{"formula": "AgCu4NiSn2", "sg": "Pm", "case": "+1% biaxial strain in the (010) plane", "xc": "r²SCAN", "average DOS within approximately ±0.2 eV of the Fermi level [states/eV per atom]": 0.374, "elastic strain energy [meV atom⁻¹]": 1.272, "⟨σ∥⟩ (tension positive) [GPa]": 1.508}
{"formula": "YPtPO", "sg": "P4/nmm", "case": "on the lattice of LaPtPO", "xc": "mBEEF", "optical reflectance for 589 nm light [%]": 16.66, "refractive index n (λ = 589 nm)": 2.362, "imaginary part of the refractive index at 589 nm": 0.181, "refractive index n (λ = 193 nm)": 2.282, "imaginary part of the refractive index at 193 nm": 1.223}
{"formula": "LiPAsN", "sg": "I2_12_12_1, no. 24", "xc": "HSE06", "calculated Eg^dir [eV]": 1.899}
{"formula": "Ga7P2Bi2Sb3", "sg": "R3m, no. 160", "case": "at p = 4 GPa", "xc": "r²SCAN", "cell volume per atom [A^3/atom]": 25.5}
{"formula": "Pt2B", "sg": "P63/mmc", "xc": "SCAN", "average DOS within approximately ±0.2 eV of the Fermi level [states/eV per atom]": 0.547}
{"formula": "SnAuSc", "sg": "Pnma, no. 62", "xc": "PBEsol", "lowest optical-branch frequency at the BZ center (negative for an imaginary mode) [cm^-1]": 27.20}
{"formula": "PtCo2FeN", "sg": "P4/mmm, no. 123", "case": "biaxially strained by +1% in the (001) plane", "xc": "r2SCAN-L", "average DOS within approximately ±0.2 eV of the Fermi level [states/eV per atom]": 0.645, "electron spin polarization in an energy window around EF [%]": -63.66, "largest single-site spin moment (m_max) [μB]": 2.721}
{"formula": "SnNiAu2", "sg": "P4/mmm, no. 123", "xc": "TM", "remark": "doubtful", "Fermi-surface average of vF [10⁵ m/s]": 5.981}
{"formula": "CaAg", "sg": "Pm-3m", "xc": "HSE06", "elastic stiffness c44 [GPa]": 16.46, "Poisson's ratio (Hill)": 0.307, "longitudinal acoustic velocity (polycrystalline average) [km/s]": 3.400, "transverse sound velocity vt of the polycrystalline aggregate [km/s]": 1.793, "Debye characteristic temperature from elastic data [K]": 200.2}
{"formula": "InCuSi2O6", "sg": "R3, no. 146", "xc": "HSE06", "remark": "doubtful", "directional harmonic mean hole mass ⟨1/mh*⟩⁻¹ [m_0]": 3.860}
{"formula": "BiTh", "sg": "R-3m, no. 166", "xc": "PBEsol", "average DOS within approximately ±0.2 eV of the Fermi level [states/eV per atom]": 1.062, "Fermi-surface average of vF [10⁵ m/s]": 5.464, "energy relative to the CsCl-type phase [meV atom⁻¹]": 298.6}
{"formula": "AlAgO2", "sg": "P6_3/mmc, no. 194", "case": "shear strain of +6.75% between the [0001] and [11-20] directions", "xc": "SOGGA11", "remark": "doubtful", "directional harmonic mean hole mass ⟨1/mh*⟩⁻¹ [m_0]": 4.348}
{"formula": "ZnAuAs", "sg": "P-43m, no. 215", "xc": "HSE06", "calculated band-gap energy [eV]": 0.00}
{"formula": "ZrMnGe", "sg": "P-62m", "xc": "PBEsol", "calculated density [g/cm3]": 7.563, "nearest-neighbor distance averaged over all atoms [Å]": 2.588, "a [Å]": 6.635, "length of lattice vector c [Å]": 3.780, "mean distance d_avg of the 11 nearest atoms from the Zr site [Å]": 2.898}
{"formula": "TiHfGe", "sg": "P-62m, no. 189", "case": "[11-20] axis strained by +2%, remaining dimensions unchanged", "xc": "PET-MAD-S 1.6 (machine-learned potential)", "elastic strain energy [meV atom⁻¹]": 4.600, "uniaxial stress σ (positive in tension) [GPa]": 4.078}
{"formula": "C3H4I2O2", "sg": "P21/c", "case": "at 1.5 GPa", "xc": "HSE06+D3", "cell volume per atom [A^3/atom]": 14.9, "measured": "C3H4I2O2 (P21/c) at ambient pressure: volume 16.35 Å³/atom (130 K, diffraction)"}